Thermal expansion at 300 K: calculated and measured

### bct In
| source | value | notes |
|---|---|---|
| PBEsol | 30.26 10⁻⁶/K | calculated |
| lab | 32.1 10⁻⁶/K | face-centered tetragonal, 293 K |
| lab | 33 10⁻⁶/K | face-centred tetragonal, 293 to 373 K |
| lab | 32.4 10⁻⁶/K | 293 K |

### NbFeSb half-Heusler
| source | value | notes |
|---|---|---|
| PBEsol | 6.522 10⁻⁶/K | calculated |
| PBEsol, fully quasi-harmonic | 6.9 10⁻⁶/K | calculated |
| PBEsol, quasi-harmonic to first order | 6.7 10⁻⁶/K | calculated |
| lab | 9 10⁻⁶/K | polycrystal, 99% dense, 300 to 1073 K, push-rod dilatometer |
| lab | 8 10⁻⁶/K | powder, 300 to 1073 K, high-temperature XRD in He |

### inverse trirutile Cr2TeO6
| source | value | notes |
|---|---|---|
| PBEsol | 5.2 10⁻⁶/K | calculated |
| PBEsol, quasi-harmonic to first order | 5.1 10⁻⁶/K | calculated |
| r²SCAN+U, quasi-harmonic to first order | 4.2 10⁻⁶/K | calculated |
| lab | 4.79 10⁻⁶/K | powder, 295 to 973 K, high-temperature X-ray diffraction in vacuum |

### ZnCr2O4 (Fd-3m)
| source | value | notes |
|---|---|---|
| r2SCAN | 4.9 10⁻⁶/K | calculated |
| PBEsol | 4.3 10⁻⁶/K | calculated |
| r²SCAN, quasi-harmonic to first order | 4.8 10⁻⁶/K | calculated |
| lab | 7.1 10⁻⁶/K | spinel, listed for 800 °C |
| lab | 8.72 10⁻⁶/K | spinel |

### ilmenite-type MgSiO3
| source | value | notes |
|---|---|---|
| r2SCAN | 6.089 10⁻⁶/K | calculated |
| PET-OMAD-S (machine-learned potential) | 6.787 10⁻⁶/K | calculated |
| PBEsol | 6.563 10⁻⁶/K | calculated |
| lab | 8.13 10⁻⁶/K | 298 to 876 K, X-ray cell volumes |

### Lu2O3 (Ia-3)
| source | value | notes |
|---|---|---|
| r2SCAN | 6.2 10⁻⁶/K | calculated |
| lab | 7.8 10⁻⁶/K | 293 to 1273 K |

### Co (Fm-3m)
| source | value | notes |
|---|---|---|
| PBEsol | 11 10⁻⁶/K | calculated |
| PBEsol, quasi-harmonic to first order | 10.45 10⁻⁶/K | calculated |
| r2SCAN | 8.5 10⁻⁶/K | calculated |
| lab | 12.3 10⁻⁶/K | β (fcc), polycrystal, 293 K, β-phase retained at room temperature |

### LiLuF4 (I41/a)
| source | value | notes |
|---|---|---|
| r²SCAN, quasi-harmonic to first order | 12.2 10⁻⁶/K | calculated |
| r2SCAN | 12.9 10⁻⁶/K | calculated |
| lab | 10.8 10⁻⁶/K | along c, 300 K |